Computed values

- AuMg₂Y (Cmcm), (0 0 1) facet: r²SCAN work function 3.3 eV
- Li2CuPO4 (P3221): derived from HSE06, and from the study of self-trapping (r2SCAN, with the carrier's self-interaction removed), with any spin-orbit correction calculated band gap, with any spin-orbit shift, less the depth of the self-trapped hole's level 1.79 eV
- C₂KSb (Cmcm): r²SCAN shear modulus 32 GPa, Young's modulus 78 GPa
- Pt2Ga3Ge (Pn-3m): r²SCAN formation energy -0.6 eV per atom
- lead(II) oxide (R3̄): HSE calculated least direct gap 3.34 eV, density 7.24 g/cm³, energy above competing phases 72 meV/atom [lab value: PbO (P4/nmm): smallest direct gap = 2.84 eV (300 K, optical absorption); PbO (phase not stated): density = 9.5 g/cm³ (293 K)]
- Ca3WO6 (P21/c), compare: structure: PBEsol against the same structure relaxed again energy in PBEsol above the lower structure in its try's report 14 meV per atom
- LaMn₂Ni₃ (Cmmm): r²SCAN calculated band gap 0.0 eV
- Bi₈Se₉ (R3̄m): r2SCAN+rVV10 calculated band gap 0.0 eV